First-principles data

## Li₂Na₂SeTe [P4mm, #99]
r2SCAN results
volume per atom: 22.4 Å³/atom

## ZrMo2SiC4 [P3m1]
MS-PBEl results
volume per atom: 12.9 Å³/atom

## CrVO4-type AlO₄P
r2SCAN results
compression modulus: 138 GPa
expt.: bulk modulus = 118 GPa

## InGa2Al2P5 [I-4m2], -3% biaxial strain in the (001) plane
GFN1-xTB (tight binding) results
total energy per atom referenced to zero strain: 13.18 meV atom⁻¹
average in-plane normal stress (+ tensile, − compressive): -3.214 GPa

## Fe₃In [Fm-3m, #225]
v2-sregTM results
density of states within about 0.2 eV of the Fermi energy: 1.060 states/eV per atom
mean Fermi speed: 2.673 10⁵ m/s
electron spin polarization in an energy window around EF: -62.17 %
maximum site-projected spin moment: 2.478 μ_B

## BrCl₅Cs₂KMo [I4mm, #107]
PBEsol results
maximum site-projected spin moment: 2.376 μ_B

## Sn9Si7 [P3m1]
TASK results
density of states within about 0.4 eV of the Fermi energy: 0.113 states/eV per atom

## RuTi₃Zn₂ [I4/mmm, #139], 67% unlike-species pairs, I4/mmm ordering
PBEsol results
enthalpy of formation: -0.34 eV per atom

## CuRu₂Ti₃ [I4/mmm, #139], 56% unlike-species pairs, I4/mmm ordering
MVS results
density of states within about 0.4 eV of the Fermi energy: 0.674 states/eV per atom

## SiSe3 [P21/m]
HSE06 results
remark: doubtful: it includes the strain energy of another functional's geometry
enthalpy of formation: -0.13 eV per atom

## UCdO4 [R-3m], +3% biaxial strain in the (0001) plane
mBEEF results
hole effective mass (harmonic mean over directions): 1.902 m0
total energy per atom referenced to zero strain: 11.79 meV atom⁻¹
average in-plane normal stress (+ tensile, − compressive): 4.750 GPa

## ordered Ta₁.₅Nb₀.₅O₅ [Cm, #8], +1.6% (001) biaxial strain, out-of-plane dimension fixed
HSE06 results
calculated bandgap: 3.22 eV

## Zn2Ti2SnO8 [C2/m]
HSE06 results
ρ_calc: 5.190 g/cc
average nearest-neighbor distance ⟨dNN⟩: 1.931 Å
unit cell dimension a: 10.37 Å
cell parameter along the b axis: 6.073 Å
lattice parameter c: 5.216 Å
angle β between the conventional lattice vectors a and c: 112.8 deg

## Hg₃Se₄Sn [I4/mmm, #139]
r2SCAN results
density of states within about 0.2 eV of the Fermi energy: 0.247 states/eV per atom

## Mo₅N₃W [P3m1, #156], +1% (0001) biaxial strain
r2SCAN results
density of states within about 0.2 eV of the Fermi energy: 0.545 states/eV per atom
total energy per atom referenced to zero strain: 4.106 meV atom⁻¹
average in-plane normal stress (+ tensile, − compressive): 5.553 GPa

## Bi₂PbSe₂Te₂ [P2/m, #10], -3% axial strain in the [100] direction
r2SCAN+rVV10 results
unit cell dimension a: 7.223 Å
cell parameter along the b axis: 4.364 Å
lattice parameter c: 14.45 Å
ρ_calc: 7.751 g/cc
average nearest-neighbor distance ⟨dNN⟩: 2.987 Å
minimum distance from Se to its nearest neighbors: 2.814 Å

## CsF₆LiZr [P312, #149], -1.5% (0001) biaxial strain
vdW-DF-cx results
calculated bandgap: 7.02 eV

## Ba₃InLa₃O₉ [R3, #146]
HSE12 results
calculated lowest direct bandgap: 4.672 eV

## CrMnAs2 [Pmn21]
r2SCAN results
remark: doubtful: it includes the strain energy of another functional's geometry
enthalpy of formation: -0.21 eV per atom

## Sn3S4Te2 [P-3m1]
optB88-vdW results
remark: doubtful: it includes the strain energy of another functional's geometry
enthalpy of formation: -0.38 eV per atom

## CoF₆Rb₂ [Fm-3m, #225], -2.4% axial strain in the [001] direction
r2SCAN results
maximum site-projected spin moment: 3.466 μ_B
total energy per atom referenced to zero strain: 0.634 meV atom⁻¹
uniaxial stress σ (positive in tension): -0.497 GPa

## Ir₅Mn₂Rh₅ [Pmmm, #47], applied [010]–[100] shear of +3%
PBEsol results
magnetic moment: 0.31 μB/atom

## Pb2Zn5S7 [R3m]
MS1 results
calculated lowest direct bandgap: 0.872 eV

## RuScTa [Pmmm, #47]
PET-OMat-S (machine-learned potential) results
remark: without LO-TO splitting
highest-frequency Γ mode without LO–TO splitting: 303 1/cm

## LaMnSiN [P4/nmm], spins alternating (001) planes
HSE06 results
magnetic moment: 0.00 μB/atom

## HfO₆ScTa [P-31c, #163], -2.25% (0001) biaxial strain
HSE06 results
εzz (z normal to the (0001) plane): 2.575 %

## As₄Ga₂Sr₃ [C2/c, #15], -1.6% (100) biaxial strain
PBEsol results
hole effective mass (harmonic mean over directions): 0.203 m0
total energy per atom referenced to zero strain: 4.614 meV atom⁻¹
average in-plane normal stress (+ tensile, − compressive): -1.693 GPa

## ilmenite-type GeO₃Zn
PBEsol results
enthalpy of formation: -1.68 eV per atom

## FeSi₂Ti₂ [Immm, #71]
SevenNet-0 (machine-learned potential) results
volume per atom: 14.1 Å³/atom

## GeZn₃ [Immm, #71]
PET-MAD-S 1.6 (machine-learned potential) results
enthalpy of formation: 0.16 eV per atom

## CNb₂ [P-3m1, #164]
PBEsol results
volume per atom: 13.8 Å³/atom

## In3Ga4Sb3As4 [R3m], at 6 GPa
PBEsol results
volume per atom: 25.2 Å³/atom